Calculated properties

α-CsCl (#221), +1.5% biaxial strain parallel to (001) / DFT (PBE) / calculated band gap 4.87 eV; vs measured: unstrained CsCl (Pm-3m): band gap = 8.3 eV
wurtzite GaP (#186) / HSE06@PBE / calculated band gap 2.03 eV; vs measured: GaP (P63mc): band gap = 2.19 eV (nanostructure, film, 10 K, photoluminescence excitation)
β-Y₂Si₂O₇ (#12), uniaxial strain ε = +0.8% along [001] / HSE06@PBE / calculated band gap 6.59 eV
tetragonal ordered Hg₀.₅Zn₀.₅F₂ (#141) / HSE06@PBE / calculated band gap 3.59 eV